Simulation summary

LaNiAl in P-62m, +1.6% biaxial strain in the (0001) plane by r2SCAN => a-axis lattice constant 7.232 angstrom, unit-cell edge length c 4.037 angstrom, density 6.119 g cm⁻³, ⟨dNN⟩ 2.773 angstrom, smallest first-neighbour distance of lanthanum 2.956 angstrom, maximum first-shell La–neighbour separation r_max 3.740 angstrom
Pd4ZrHf3Ge4 in No. 8, uniaxially strained by -0.5% along [100] by r2SCAN => a-axis lattice constant 15.13 angstrom, unit-cell edge length b 4.282 angstrom, unit-cell edge length c 7.398 angstrom, density 10.63 g cm⁻³, ⟨dNN⟩ 2.611 angstrom, smallest first-neighbour distance of hafnium 2.719 angstrom
double perovskite TaLa2LiO6, pressurized to 3 GPa by HSE06 => a-axis lattice constant 5.576 angstrom, unit-cell edge length b 5.726 angstrom, unit-cell edge length c 9.635 angstrom, density 7.404 g cm⁻³, ⟨dNN⟩ 2.070 angstrom, smallest first-neighbour distance of tantalum 1.972 angstrom [experimental value: TaLa2LiO6 (P21/c): a = 5.621, b = 5.776 Å (powder X-ray diffraction, on the paper's own axes)]
Co8Ir in No. 139 by PBEsol => a-axis lattice constant 7.455 angstrom, unit-cell edge length c 3.511 angstrom, density 11.29 g cm⁻³, ⟨dNN⟩ 2.428 angstrom
Al2PAs in No. 31, uniaxially strained by -1.2% along [010] by PBEsol => a-axis lattice constant 3.953 angstrom, unit-cell edge length b 13.46 angstrom, unit-cell edge length c 6.471 angstrom, density 3.084 g cm⁻³, ⟨dNN⟩ 2.384 angstrom, smallest first-neighbour distance of arsenic 2.433 angstrom
Pd3Si4 in R-3m, -2.4% biaxial strain in the (0001) plane by r2SCAN => a-axis lattice constant 3.708 angstrom, unit-cell edge length c 27.21 angstrom, density 6.638 g cm⁻³, ⟨dNN⟩ 2.486 angstrom, smallest first-neighbour distance of silicon 2.469 angstrom, maximum first-shell Si–neighbour separation r_max 2.543 angstrom
AlTiO3 in No. 62, (001)-plane biaxial strain: +3% by r2SCAN => a-axis lattice constant 5.350 angstrom, unit-cell edge length b 7.314 angstrom, unit-cell edge length c 4.769 angstrom, density 4.373 g cm⁻³, ⟨dNN⟩ 1.921 angstrom, smallest first-neighbour distance of titanium 2.029 angstrom
NiPtFe3Cr in No. 25, pressurized to 2.5 GPa by PBEsol (remark: doubtful) => a-axis lattice constant 2.570 angstrom, unit-cell edge length b 3.525 angstrom, unit-cell edge length c 7.673 angstrom, density 11.31 g cm⁻³, ⟨dNN⟩ 2.454 angstrom, mean distance d_avg of the 12 nearest atoms from the Cr site 2.510 angstrom
SnCu4Mg3 in No. 139 by r2SCAN (remark: doubtful: the k-mesh, or the interpolation on it, may be too coarse) => a-axis lattice constant 4.374 angstrom, unit-cell edge length c 12.93 angstrom
Cu3Pd4Ge in No. 139, (001)-plane biaxial strain: +2.4% by r2SCAN => a-axis lattice constant 4.427 angstrom, unit-cell edge length c 11.26 angstrom, density 10.37 g cm⁻³, ⟨dNN⟩ 2.612 angstrom, smallest first-neighbour distance of germanium 2.617 angstrom, maximum first-shell Ge–neighbour separation r_max 3.130 angstrom
C22F14 in C2/m, at 2 GPa by HSE06+D3 => a-axis lattice constant 8.722 angstrom, unit-cell edge length b 7.449 angstrom, unit-cell edge length c 12.80 angstrom, density 2.160 g cm⁻³, ⟨dNN⟩ 1.323 angstrom, smallest first-neighbour distance of carbon 1.203 angstrom [experimental value: C22F14 (C2/m): a = 8.956, b = 7.671, c = 13.26 Å (X-ray diffraction, on the paper's own axes)]
Ni8Gd2SiGe in No. 71 by PBEsol => a-axis lattice constant 5.001 angstrom, unit-cell edge length b 7.874 angstrom, unit-cell edge length c 8.184 angstrom, density 9.117 g cm⁻³, ⟨dNN⟩ 2.431 angstrom
C10H8Br2F2Sb2Pt in No. 2, (100)-plane biaxial strain: +1% by HSE06+D3 => a-axis lattice constant 3.986 angstrom, unit-cell edge length b 8.923 angstrom, unit-cell edge length c 10.16 angstrom, density 3.563 g cm⁻³, ⟨dNN⟩ 1.355 angstrom, smallest first-neighbour distance of carbon 1.080 angstrom
CuAgCs2Br6 in No. 139, (001)-plane biaxial strain: +2% by r2SCAN => a-axis lattice constant 7.651 angstrom, unit-cell edge length c 11.29 angstrom, density 4.607 g cm⁻³, ⟨dNN⟩ 2.719 angstrom, smallest first-neighbour distance of cesium 3.839 angstrom, maximum first-shell Cs–neighbour separation r_max 3.921 angstrom
Sb4SSe3Te2 in No. 160, (0001)-plane biaxial strain: -3% by HSE06+D3 => a-axis lattice constant 3.945 angstrom, unit-cell edge length c 60.83 angstrom, density 6.146 g cm⁻³, ⟨dNN⟩ 2.819 angstrom, smallest first-neighbour distance of selenium 2.756 angstrom, maximum first-shell Se–neighbour separation r_max 2.968 angstrom
Li2CoCrO4 in C2/m, +1.5% uniaxial strain along [001] by PBEsol => a-axis lattice constant 9.546 angstrom, unit-cell edge length b 2.816 angstrom, unit-cell edge length c 4.987 angstrom, density 4.747 g cm⁻³, ⟨dNN⟩ 1.963 angstrom, smallest first-neighbour distance of oxygen 1.922 angstrom